First-principles data

According to LDA, MoFeAl6 (C2/m) (-1.2% biaxial strain in the (100) plane) has a volume per atom of 13.4 Å3/atom.
In experiments on unstrained NaSb (P21/c), the volume is 29.80 Å³/atom (diffraction). According to PET-MAD-S 1.6+D3(BJ) (machine-learned potential), NaSb (P21/c) (-1.6% biaxial strain in the (100) plane) has a volume per atom of 27.7 Å3/atom.
At the PET-OMat-S (machine-learned potential) level, rhombohedral RuRh (R-3m) ((11-20) plane strained biaxially by -0.75%) shows a volume per atom of 13.8 Å3/atom.
When unstrained Cr3Si (Pm-3n) is measured, the volume is 11.81 Å³/atom (diffraction). According to MACE-MPA-0 (machine-learned potential), cubic trichromium silicide (Fm-3m) ((110) plane strained biaxially by +1%) has a volume per atom of 11.5 Å3/atom.